DFT results

| compound | space group | experimental value | functional | volume [Å3/atom] |
|---|---|---|---|---|
| Cs2TeSe2 | Cmc2_1, no. 36 | - | r2SCAN+rVV10 | 38.5 |
| Al5Ge | Cmmm, no. 65 | - | r2SCAN meta-GGA | 16.2 |
| In2HfF6 | P-3m1, no. 164 | - | r2SCAN meta-GGA | 21.1 |
| α-Li2IrO3 | C2/m, no. 12 | - | r2SCAN meta-GGA | 8.9 |
| Zr2Se | Pnma | Zr2Se (Pnnm): volume = 19.98 Å³/atom (diffraction) | r2SCAN meta-GGA | 20.2 |
| Cu3AlS4 | P-43m, no. 215 | - | r2SCAN meta-GGA | 17.9 |
| Ba(O2)2 | P-1 | - | HSE06 hybrid DFT | 17.3 |
| Ag3BiSe3 | R3c, no. 161 | - | r2SCAN+rVV10 | 24.0 |
| Y12Si5S28 | P1 | - | r2SCAN meta-GGA | 21.1 |
| Ca2CuGe2 | C2/m, no. 12 | - | r2SCAN meta-GGA | 21.2 |
| xenotime-type LuPO4 | - | volume = 11.45 Å³/atom (diffraction) | HSE06 hybrid DFT | 11.6 |
| Ta5NbC4 | C2/m | - | GGA-PBEsol | 12.7 |
| hexagonal Ti5Si3 | - | volume = 15.57 Å³/atom (diffraction) | r2SCAN meta-GGA | 15.3 |
| Dy3Rh8Sb4 | Fm-3m, no. 225 | - | r2SCAN meta-GGA | 17.9 |
| Sc5Sb2Te | Pnma, no. 62 | - | r2SCAN+rVV10 | 22.8 |
| Zr2Fe3Ge | P6_3/mmc, no. 194 | - | r2SCAN meta-GGA | 15.1 |
| SmAgO2 | R-3m, no. 166 | - | HSE06 hybrid DFT | 17.8 |
| Ta3Si4 | I4/mmm, no. 139 | - | r2SCAN meta-GGA | 15.1 |
| C6H4O4N2 | P2_1/c, no. 14 | volume = 10.42 Å³/atom (diffraction) | r2SCAN+rVV10 | 9.9 |
| Ca23ZnSn4O32 | Cmmm, no. 65 | - | r2SCANh | 14.2 |
| Tl7AgTi8W8O40F8 | Cm, no. 8 | - | HSEsol | 14.8 |
| Hf15RuO32 | P1, no. 1 | - | r2SCAN meta-GGA | 11.1 |
| CoAl31Bi16P16 | C2, no. 5 | - | r2SCAN+rVV10 | 25.3 |
| Er5P4Se | R-3m, no. 166 | - | r2SCAN meta-GGA | 22.2 |